{"compound": "GaMg3CaSr", "space_group": "R3m", "method": "HSE03", "volume [Å³ per atom]": 27.6}
{"compound": "zinc-blende BeO", "method": "PET-OMat-S (machine-learned potential)", "volume [Å³ per atom]": 7.1, "measured": "BeO (P63mc): volume = 6.90 Å³/atom (diffraction)"}
{"compound": "HgMg3S4", "space_group": "P-43m", "system": "at 3 gigapascals", "method": "GAM", "volume [Å³ per atom]": 22.8}
{"compound": "MnMo2Fe", "space_group": "F-43m", "method": "r²SCAN", "volume [Å³ per atom]": 13.8}
{"compound": "HfSe2Cl2", "space_group": "P-1", "method": "HSE06+D3(BJ)", "volume [Å³ per atom]": 24.0}
{"compound": "Au2In3Ag", "space_group": "P-4m2", "method": "r2SCAN+SOC", "volume [Å³ per atom]": 22.7}
{"compound": "MgIn2GeN4", "space_group": "I-42m", "system": "-0.5% biaxial strain in the (100) plane", "method": "HSE06", "volume [Å³ per atom]": 13.5}
{"compound": "AlGaInAs3", "space_group": "C222_1", "method": "r²SCAN", "volume [Å³ per atom]": 24.5}
{"compound": "InZnAuHf", "space_group": "F-43m", "method": "r2SCAN+rVV10", "volume [Å³ per atom]": 18.4}
{"compound": "BN", "space_group": "F-43m", "system": "+1% biaxial strain in the (111) plane", "method": "r²SCAN", "volume [Å³ per atom]": 6.0, "measured": "unstrained BN (F-43m): volume = 5.91 Å³/atom (diffraction)"}
{"compound": "TiNiIrAl", "space_group": "F-43m", "system": "at 8 GPa", "method": "HSE06", "volume [Å³ per atom]": 13.0}
{"compound": "AlRh2Cd", "space_group": "Fm-3m", "method": "PET-OMAD-S (machine-learned potential)", "volume [Å³ per atom]": 14.6}
{"compound": "GaV", "space_group": "Cmcm", "method": "GAM", "volume [Å³ per atom]": 14.2}
{"compound": "AlPd2Ba", "space_group": "P6_3/mmc", "method": "r²SCAN", "volume [Å³ per atom]": 23.9}
{"compound": "PbSiGe2", "space_group": "Pmm2", "method": "LAK", "volume [Å³ per atom]": 27.8}
{"compound": "HfO2", "space_group": "P-3m1", "method": "LDA", "volume [Å³ per atom]": 13.3, "measured": "HfO2 (P21/c): volume = 11.53 Å³/atom (diffraction)"}